Computed values

| compound | symmetry | system | theory | volume [Å^3/atom] | measured |
|---|---|---|---|---|---|
| SeO2 | Fm-3m, #225 | - | rev-vdW-DF2 | 10.9 | SeO2 (P42/mbc): volume = 14.65 Å³/atom (173 K, diffraction) |
| Ni6CuAu | P2/m, #10 | - | EAM (force field) | 11.8 | - |
| Ba3SSe2 | Immm, #71 | - | PET-OMAD-S (machine-learned potential) | 34.2 | - |
| Hf3SiO | Cmcm | at 6 GPa | PET-MAD-S 1.6 (machine-learned potential) | 15.2 | - |
| UCo2Ni2Sn | Imm2, #44 | (100) plane strained biaxially by +2.4% | GGA-PBEsol | 14.0 | - |
| H3CdSI3 | P1 | - | r2SCAN+D3(BJ) | 28.9 | - |
| PbZn2O3 | Immm, #71 | - | SevenNet-0 (machine-learned potential) | 13.2 | - |
| Sn2Ge2SeTe3 | I4/mmm, #139 | - | r²SCAN | 28.3 | - |
| La2Pt3Ag3 | Amm2, #38 | - | GGA-PBEsol | 20.5 | - |
| GaAl5P5N | P3m1, #156 | - | MS1 | 18.9 | - |
| MnGaGe | P4/nmm, #129 | - | GGA-PBEsol | 14.5 | - |
| SnV2S5Te | P3m1 | +1% biaxial strain in the (0001) plane | rev-vdW-DF2 | 20.0 | - |
| Zr12AlGaO2 | R-3, #148 | (0001) plane strained biaxially by +1% | SevenNet-l3i5 (machine-learned potential) | 20.3 | - |
| CaLi4P2 | Cmmm, #65 | - | LDA | 16.7 | - |
| BaRh3Sn2 | P6/mmm, #191 | (11-20) plane strained biaxially by -1% | GGA-PBEsol | 20.3 | - |
| Ag2SiS3 | Cmc21 | - | BEEF-vdW | 22.4 | - |
| Hf4AgIn3 | I4/mmm, #139 | (100) plane strained biaxially by +1% | r²SCAN | 20.9 | - |
| SrTlAlSe4 | P4/nbm, #125 | - | r²SCAN | 29.8 | - |
| Hf6Ga2C | P4/mmm, #123 | - | GGA-PBEsol | 18.3 | - |
| cubic double perovskite Ba2ZnUO6 | - | - | r²SCAN | 14.8 | - |
| NaCu2InTiSe4 | P-42m, #111 | - | HSE | 27.2 | - |
| Bi2O2Se | I4/mmm | +1.5% uniaxial strain along [100] | r2SCAN0 | 18.3 | unstrained Bi2O2Se (I4/mmm): volume = 18.49 Å³/atom (diffraction) |
| La6Co2Ni | P-31m, #162 | - | SOGGA | 28.5 | - |
| In4GaScN6 | P3 | - | GFN1-xTB (tight binding) | 13.7 | - |